Calculations on rutile hafnium oxide in P4<sub>2</sub>/mnm, No. 136 with WC yield a volume of 12.5 Å³/atom. When HfO2 (P21/c) is measured, the volume is 11.53 Å³/atom (diffraction).
Calculations on Sc<sub>2</sub>YN<sub>3</sub> in P-3m1, No. 164 (uniaxially strained by +2% along [0001]) with PBEsol yield a volume of 12.3 Å³/atom.
Calculations on ordered Ga<sub>0.75</sub>Al<sub>0.25</sub>N in Pm, No. 6 ((001) plane strained biaxially by -2%) with GFN1-xTB (tight binding) yield a volume of 12.5 Å³/atom.
With SevenNet-0 (machine-learned potential), we obtain for La2AlNiO6 in P4/mmm (+0.5% biaxial strain in the (001) plane) a volume of 11.4 Å³/atom.